First-principles data

Crystal & Symmetry & Case & Theory & Remark & Result & measured \\
\hline
HgPSe$_3$ & C2/c, #15 & - & PET-MAD-S 1.6 (machine-learned potential) & doubtful: it includes the strain energy of another functional's geometry & energy of formation -0.2 eV per atom & - \\
wurtzite InP & P63mc & (10-10) surface, 3.6 Å film & revPBE+D3(BJ) & - & ionization potential 5.2 eV & InP (phase not stated): ionisation energy = 5.69 eV (photothreshold) \\
GaBP2 & R3m & In substituting for Ga, 1 in 7 & r²SCAN & doubtful & calculated widest gap near the Fermi level 0.647 eV; calculated gap between filled and empty levels 0.647 eV & - \\
titanium nitride & - & neutral C$_{i}$, 32-atom host supercell & PBEsol & - & density of states within about 0.4 eV of the Fermi level 0.364 states/eV per atom & - \\
As$_3$In$_5$Sb$_2$ & Cm, #8 & - & PBE & - & lattice constant a 14.91 Å; lattice constant b 4.510 Å; lattice constant c 11.03 Å; density 5.365 g/cm³; mean distance to the nearest neighbour 2.719 Å; β of the conventional cell 119.6 ° & - \\
AlGa$_2$In$_2$P$_5$ & Cm, #8 & (010) facet, thickness t = 6.0 Å & PBEsol & - & surface energy 0.9 J/m² & - \\
zinc germanate & I$\bar{4}$2d, #122 & neutral V$_{Ge}$, 28-atom host supercell & PBEsol & - & mean outward shift of the defect site's first shell of neighbours 0.124 Å; largest shift of a host atom 0.332 Å & - \\
WMoTe4 & P21/m & Ta substituting for W, 1 in 4 & PBE & doubtful: it includes the strain energy of another functional's geometry & substitution energy -0.9 eV & - \\
BaO$_2$Sr & P4/mmm, #123 & - & rigid-ion Morse (force field) & - & highest zone-centre vibration of the computed cell 422.7 cm⁻¹ & - \\
tetragonal gamma-lithium aluminate & - & - & PBEsol & - & volume 10 Å³ per atom & volume = 10.43 Å³/atom (345 K, diffraction) \\
MgSn3O4 & P21/m & neutral O vacancy (site 1 of 4), 32-atom cell & HSE06@PBE & - & calculated widest gap near the Fermi level 0.727 eV; calculated gap between filled and empty levels 0.727 eV & - \\
tungsten & - & (111) facet, thickness t = 7.3 Å & optB86b-vdW & doubtful: it includes the strain energy of another functional's geometry & surface energy 4.1 J/m² & W (Im-3m): mean surface energy = 2.9 J/m² \\
InSbSeTe$_2$ & R3m, #160 & two-dimensional structure, 1L & revPBE+D3(BJ) & doubtful: it includes the strain energy of another functional's geometry & energy of formation -0.1 eV per atom & - \\
NbV & - & film with its surfaces parallel to the (100) planes, ~8 Å thick, outermost V replaced by Cr & PBE & doubtful & density of states within about 0.2 eV of the Fermi level 1.153 states/eV per atom; spin polarisation near the Fermi level 23.52 %; largest spin moment on one atom 2.212 μB & - \\
Pt$_3$Se$_4$Te$_2$ & C2/m, #12 & (100) facet, thickness t = 13.4 Å & PBE & - & density of states within about 0.2 eV of the Fermi level 0.391 states/eV per atom & - \\
BaHf$_2$O$_6$Pb & Pmm2, #25 & - & PBE & - & calculated widest gap near the Fermi level 3.449 eV; calculated gap between filled and empty levels 3.449 eV & - \\
Cd$_2$MgSe$_3$TeZn & P1, #1 & - & PBEsol & - & longitudinal speed of sound in a polycrystal 3.767 km/s; transverse speed of sound in a polycrystal 1.820 km/s; elastic Debye temperature 201.7 K & - \\
NbO$_8$VZr$_2$ & I$\bar{4}$, #82 & - & r²SCAN & - & net moment 0.2 μB per atom & - \\
zirconia & Pca2$_1$, #29 & neutral V$_{Zr}$, 24-atom host supercell & PBEsol & - & net spin moment of the cell 4 μB; largest spin moment on one atom 0.598 μB & - \\
bcc iron & Im$\bar{3}$m, #229 & (001) facet, thickness t = 21.3 Å & PBE & - & mean distance to the nearest neighbour 2.455 Å; distance between the film's outermost nuclei 19.99 Å; shortest distance between two atoms 2.443 Å & - \\
rhombohedral Cd4SSeTe2 & R3m & (11-20) face, 6.6 Å thick film & PET-OMat-S (machine-learned potential) & - & surface energy 0.2 J/m² & - \\
AlGeSr & P$\bar{6}$m2, #187 & (11$\bar{2}$0) facet, thickness t = 6.4 Å & r²SCAN & - & mean distance to the nearest neighbour 2.737 Å; distance between the film's outermost nuclei 4.572 Å; shortest distance between two atoms 2.437 Å & - \\
As$_2$Ga$_3$P & Imm2, #44 & (010) facet, thickness t = 11.8 Å & HSE06@PBE & - & ionization potential 5.4 eV & - \\
potassium tetrachloroaurate & P2$_1$/c, #14 & Zn$_{Au}$ (site 2 of 2), 1-in-4 replacement & HSE06@PBE & - & calculated widest gap near the Fermi level 2.509 eV; calculated gap between filled and empty levels 0.809 eV; net spin moment of the cell 0.997 μB; largest spin moment on one atom 0.096 μB & - \\